Calculated properties

crystal; space group; method; bulk modulus B0 [GPa]; experiment
LiMn3Te4; Pm-3m; DFT-r2SCAN; 53; -
Mn3Pd; Pm-3n; DFT-r2SCAN; 106; -
HfWN3; Pnma; DFT-r2SCAN; 323; -
NbFe2C2; P-3m1; DFT-r2SCAN; 231; -
Zr3Fe2CoO; Fd-3m; DFT-r2SCAN; 158; -
KBa5Fe7O16; I-4; r2SCAN+U; 68; -
CaSnO3 (calcium metastannate); R-3; DFT-r2SCAN; 138; CaSnO3 (GdFeO3-type perovskite, Pnma): bulk modulus 163 GPa (isothermal, from high-pressure compression)
Be2GeO4; I-42d; DFT-r2SCAN; 186; -
Ti7CrAl24; P4/mmm; DFT-r2SCAN; 110; -
RbPO3 (rubidium polyphosphate); C2/c; DFT-r2SCAN; 37; -
SrBeO2; I-42d; DFT-r2SCAN; 131; -
CoB4O6F2; P-3; r2SCAN+U+rVV10; 100; -
K4LiBi11Fe12O38; F-43m; r2SCAN+rVV10; 96; -
Li6Ta3Cl13; Fm-3m; DFT-r2SCAN; 7; -
Cr2TcO6; P4_2/mnm; r2SCAN+U; 233; -
CdFe6In6SnO21; P6_3/m; r2SCAN+U; 183; -
ZnSn3Sb2; Pmma; r2SCAN+rVV10; 48; -
ThFe2; P6_3/mmc; DFT-r2SCAN; 94; -
AlSiSe; R-3m; r2SCAN+rVV10; 39; -
TaMo2AlB4; Pmmm; DFT-r2SCAN; 274; -
MgFeO2; Fddd; r2SCAN+U; 173; -
Y6FeNi; P2_1/m; DFT-r2SCAN; 48; -
Y2MnNi3; P-3m1; DFT-r2SCAN; 100; -
LaMoN3; Pna2_1; DFT-r2SCAN; 100; -
Ta3BC2; Cmcm; DFT-r2SCAN; 317; -
Ce3Pr; Pm-3m; DFT-r2SCAN; 15; -
Ti3Se4; P6_3/m; DFT-r2SCAN; 56; -
MgTe; F-43m; DFT-r2SCAN; 37; -
Bi2Sb; P-3m1; r2SCAN+rVV10; 36; -
HfZrCo4Si2; P-6m2; DFT-r2SCAN; 164; -
Cu2InGaSe4; I-4; DFT-r2SCAN; 65; -
FeOCl (iron(III) oxychloride); Pmmn; r2SCAN+U; 31; bulk modulus 45 GPa (FeOCl type, 6 K, XRD equation of state)